Computed values

PBEsol predicts that AgKO2 (space group P21/c, no. 14) has a mean electron mass of 1.00 m_e.
rev-vdW-DF2 gives zinc-blende ZnS a volume of 20.0 Å³/atom. As measured, it has a volume of 20.51 Å³/atom (diffraction).
PBE gives zircon (ZrSiO4) an energy of formation of -3.15 eV/atom. Experimentally, ZrSiO4 (I41/amd) has a formation enthalpy of -2023.8 kJ/mol (zircon, 298 K).
PBE predicts that a (100) slab of NiCoSi2 (space group Pmn21, no. 31) (slab thickness = 9.5 Å) has a surface energy of 1.99 J/m2.
PBEsol predicts that ordered K0.75Rb0.25H (space group Pm-3m, no. 221) has a static permittivity of 8.5.
HSE06@PBE gives a two-dimensional crystal of Bi2Te3 (bismuth telluride) (space group R-3m, no. 166) (2-layer-thick film) an electron affinity of 4.24 eV. Experiment gives Bi2Te3 (R-3m) an electron affinity of 5.2 eV.
PBEsol predicts that C substituting for N (site 4 of 4) in In3Al2GaN6 (space group Cm) (1 in 24) (remark: doubtful: the moment doesn't fit the electron count, so bands are partly filled on this k-mesh) has a computed widest gap near the Fermi level of 0.310 eV and a computed gap between filled and empty levels of 0.000 eV.
PBEsol gives a neutral oxygen interstitial in MnSr2O4 (space group I4/mmm, no. 139) (supercell of 28 atoms) a net spin moment of the cell of 0.000 μB and a largest spin moment on one atom of 2.241 μB.